crystal  space group  system  theory  remark  result  lab value
Ba2MgO3  Immm  -  MACE-MPA-0+D3(BJ) (machine-learned potential)  -  mean atomic volume 17.1 Å³/atom  -
TiRhAg2Al8 intermetallic  P422  -  PET-OMat-S (machine-learned potential)  -  ΔEf -0.14 eV/atom  -
barium gold germanide (BaAu3Ge)  I4mm  -  r2SCAN meta-GGA  -  electronic density of states near the Fermi level (within about 0.2 eV) 0.417 states/eV per atom; directionally averaged bare plasma frequency 3.615 eV; Drude ħω_p (ab-plane component) 3.536 eV; Drude plasma energy ħω_p along the c axis 3.768 eV; direction-averaged ρλ 21.09 10⁻¹⁶ Ω m²; resistivity–mean free path product in the basal plane 21.32 10⁻¹⁶ Ω m²  -
calcium magnesium titanium oxide (CaMgTi2O6)  R3  -  r2SCAN meta-GGA  doubtful  hole effective mass mh* harmonically averaged over directions 2.137 m_e  -
MgCd4Se2Te3  R3m  -  r2SCAN+rVV10  doubtful: it includes the strain energy of another functional's geometry  ΔEf -0.68 eV/atom  -
Ti2ZrS4Se2  P3m1  -  rVV10  without LO-TO splitting  highest phonon wavenumber at q = 0 (without LO–TO splitting) 339 cm^-1  -
Ni2AuSn2 intermetallic  P3m1  at 3 gigapascals  DFT-LDA  -  electronic density of states near the Fermi level (within about 0.2 eV) 0.402 states/eV per atom  -
Ga2Al3P4As  Imm2  -  r2SCAN meta-GGA  -  hole effective mass mh* harmonically averaged over directions 0.290 m_e  -
WAl2Cu intermetallic  P4/mmm  -  PET-OMat-S (machine-learned potential)  -  lowest ω_opt(Γ) (< 0 if imaginary) 77.62 cm^-1  -
CuMoO4-III  P-1  -4.5% biaxial strain in the (010) plane  PET-OMat-S (machine-learned potential)  not the ground state  mean atomic volume 11.1 Å³/atom  unstrained CuMoO4 (P-1): volume = 11.13 Å³/atom (diffraction)
PbCd3Se2Te2  Cm  -  PET-OMat-S (machine-learned potential)  without LO-TO splitting  highest phonon wavenumber at q = 0 (without LO–TO splitting) 132 cm^-1  -
lanthanum aluminum fluoride (LaAlF6)  R-3  -  DFT (PBEsol)  -  static relative permittivity 6.1  -
TiNbAlN  P-6m2  -  DFT-LDA  -  electronic density of states near the Fermi level (within about 0.2 eV) 0.458 states/eV per atom  -
titanium indium nitride (Ti7InN2)  Fm-3m  -  HSE12s  -  computed band gap 0.00 eV  -
TaP (tantalum phosphide)  I4_1md  under biaxial strain of +1.6% in the (001) plane, other dimensions fixed  MACE-MPA-0 (machine-learned potential)  -  lowest ω_opt(Γ) (< 0 if imaginary) 89.22 cm^-1  -
Rb2CsKAg4Te4  C2/m  -  DFT (PBEsol)  -  ΔEf -0.61 eV/atom  -